Computed values

| formula | space group | case | method | result | experimental value |
|---|---|---|---|---|---|
| Cs3AuSn2O3 | P-3m1 | - | vdW-DF3-opt2 | energy of formation -1.30 eV/atom | - |
| VNi6Rh | Cmmm | - | DFT (r2SCAN) | density 9.40 g/cm³; energy above competing phases 45 meV/atom; cohesive energy 4.85 eV/atom; states at Fermi level 0.85 per eV per atom | - |
| NiAsSe | P213 | - | DFT (r2SCAN) | volume 16.6 Å³/atom | volume 16.66 Å³/atom (diffraction) |
| Rb2CrSnCl6 | P-1 | - | r2SCAN+rVV10 | largest atomic moment 3.38 μB; magnetisation 0.00 T; lead of parallel spins over the best other order -8.8 meV per magnetic atom | - |
| Zn2Be3Si5N10 | P1 | - | DFT (r2SCAN) | energy of formation -1.18 eV/atom | - |
| CsTlLu2Se4 | P2/m | - | HSEsol | energy of formation -1.69 eV/atom | - |
| CuFeO2 | Cc | - | r2SCANh | largest atomic moment 3.64 μB; magnetisation 0.00 T; lead of parallel spins over the best other order -209 meV per magnetic atom | CuFeO2 (delafossite, rhombohedral, R-3m): saturation moment per atom 1.25 μB (powder, in a saturating field, 8 K, pulsed-field magnetization); CuFeO2 (R-3m): ordered moment 4.4 μB (for Fe, by neutron diffraction) |
| Na2PO3 | P-31m | - | r2SCAN+rVV10 | energy of formation -2.34 eV/atom | - |
| Bi7Te4S3 | R3m | - | DFT (r2SCAN) | volume 32.6 Å³/atom | - |
| Na2MgFeH6 | P-3m1 | - | DFT (r2SCAN) | energy of formation -0.27 eV/atom | - |
| Ag2HgBr4 | Cmmm | - | r2SCAN+rVV10 | net moment 0.00 μB/atom | - |
| KMnF4 | C2/c | element: K | DFT (r2SCAN) | mean binding energy of the K 5.42 eV per atom; mean voltage for removing all the K 5.42 V; swelling with the K, against the emptied crystal 26.4 %; energy above rivals with all the K removed 58 meV per atom; mean voltage of taking out all its K 5.42 V | - |